Computed values

Q: What does r²SCAN give for GaIn4As3Bi2 (R3m) (remark: without LO-TO splitting)?
A: The maximum zone-center phonon frequency (no LO-TO splitting) is 237 cm-1.

Q: What does rVV10 give for Pt2 S2 Se4 Ti1 (P3m1, #156) (-1% equibiaxial strain in (0001)) (remark: without LO-TO splitting)?
A: The maximum zone-center phonon frequency (no LO-TO splitting) is 307 cm-1.

Task: estimate the PET-OMat-S (machine-learned potential) result for As1 Pt1 Rh1 (F-43m, #216) (remark: without LO-TO splitting).
Answer: maximum zone-center phonon frequency (no LO-TO splitting) 197 cm-1

Q: What does r²SCAN give for Bi1 Ge2 In1 Te5 (Cm, #8) (remark: without LO-TO splitting)?
A: The maximum zone-center phonon frequency (no LO-TO splitting) is 177 cm-1.

Q: What does HSE06 give for In1 V2 (I4/mmm, #139) (remark: without LO-TO splitting)?
A: The maximum zone-center phonon frequency (no LO-TO splitting) is 321 cm-1.

Q: What does EAM (force field) give for Ta3Co2Cu (P-3m1) (remark: without LO-TO splitting)?
A: The maximum zone-center phonon frequency (no LO-TO splitting) is 256 cm-1.

Task: estimate the PBEsol result for wurtzite InAs (P63mc) (+0.8% uniaxial strain along [0001]) (remark: without LO-TO splitting).
Answer: maximum zone-center phonon frequency (no LO-TO splitting) 210 cm-1
When InAs (P63mc) is measured, the highest zone-centre phonon is 217.2 cm⁻¹ (nanostructure, 78 K, Raman scattering).

Task: estimate the PBEsol result for Mg2OS (Cm) (remark: without LO-TO splitting).
Answer: maximum zone-center phonon frequency (no LO-TO splitting) 540 cm-1

Task: estimate the r²SCAN result for Fe2 Ni1 V1 (R-3m, #166) (lattice fixed to that of MnFe<sub>2</sub>Ni) (remark: doubtful; without LO-TO splitting).
Answer: maximum zone-center phonon frequency (no LO-TO splitting) 326 cm-1

Task: estimate the PBEsol result for As1 Cd1 Ga1 S1 (R3m, #160) (remark: without LO-TO splitting).
Answer: maximum zone-center phonon frequency (no LO-TO splitting) 309 cm-1

Task: estimate the SevenNet-l3i5 (machine-learned potential) result for rhombohedral Sb (+0.5% equibiaxial strain in (11-20)) (remark: without LO-TO splitting).
Answer: maximum zone-center phonon frequency (no LO-TO splitting) 151 cm-1
As measured, Sb (R-3m) has a highest zone-centre phonon of 150 cm⁻¹ (at room temperature, by Raman spectroscopy, on crystalline antimony of 99.999% purity).

Task: estimate the r²SCAN result for K2 O3 Pd1 (C2/m, #12) (remark: without LO-TO splitting).
Answer: maximum zone-center phonon frequency (no LO-TO splitting) 519 cm-1

Task: estimate the r²SCAN result for Cd2 Mg1 S1 Se1 Te1 (Cm, #8) (+2% equibiaxial strain in (001)) (remark: without LO-TO splitting).
Answer: maximum zone-center phonon frequency (no LO-TO splitting) 320 cm-1

Task: estimate the r²SCAN result for Ca1 Ir2 Zr2 (I4/mmm, #139) (-1.5% equibiaxial strain in (001)) (remark: without LO-TO splitting).
Answer: maximum zone-center phonon frequency (no LO-TO splitting) 244 cm-1

Task: estimate the PBEsol result for C2 Nb2 Zr1 (R-3m, #166) (remark: without LO-TO splitting).
Answer: maximum zone-center phonon frequency (no LO-TO splitting) 616 cm-1

Task: estimate the PET-OMAD-S (machine-learned potential) result for Cl6 Cs2 Li1 Rh1 (P-3m1, #164) (remark: without LO-TO splitting).
Answer: maximum zone-center phonon frequency (no LO-TO splitting) 344 cm-1

Task: estimate the PBEsol result for Br6 Ca1 K2 Pb1 (R3, #146) (remark: without LO-TO splitting).
Answer: maximum zone-center phonon frequency (no LO-TO splitting) 181 cm-1

Task: estimate the PBEsol result for ZnIn2S2Se2 (P1) (at 2 GPa) (remark: without LO-TO splitting).
Answer: maximum zone-center phonon frequency (no LO-TO splitting) 319 cm-1

Task: estimate the PET-OMat-S (machine-learned potential) result for chalcopyrite ZnSiN<sub>2</sub> (remark: without LO-TO splitting).
Answer: maximum zone-center phonon frequency (no LO-TO splitting) 864 cm-1

Task: estimate the PBEsol result for Pd2 W1 (Immm, #71) (+2% equibiaxial strain in (001)) (remark: without LO-TO splitting).
Answer: maximum zone-center phonon frequency (no LO-TO splitting) 229 cm-1

Task: estimate the r²SCAN result for SrCaGe2Se4 (P2/m) (+2.4% biaxial strain in the (001) plane) (remark: without LO-TO splitting).
Answer: maximum zone-center phonon frequency (no LO-TO splitting) 199 cm-1

Q: What does r²SCAN give for Cu1 Pt1 (P4/mmm, #123) (remark: without LO-TO splitting)?
A: The maximum zone-center phonon frequency (no LO-TO splitting) is 232 cm-1.

Q: What does r²SCAN give for Cu3 S4 Sb1 (P-43m, #215) (lattice fixed to that of Cu<sub>3</sub>AsS<sub>4</sub>) (remark: without LO-TO splitting)?
A: The maximum zone-center phonon frequency (no LO-TO splitting) is 336 cm-1.
Experimentally, Cu3 S4 Sb1 (I-42m) has a highest zone-centre phonon of 340 cm⁻¹ (nanostructure, micro-Raman).

Task: estimate the PBEsol result for Al1 Ru1 Zr1 (Cmcm, #63) (remark: without LO-TO splitting).
Answer: maximum zone-center phonon frequency (no LO-TO splitting) 422 cm-1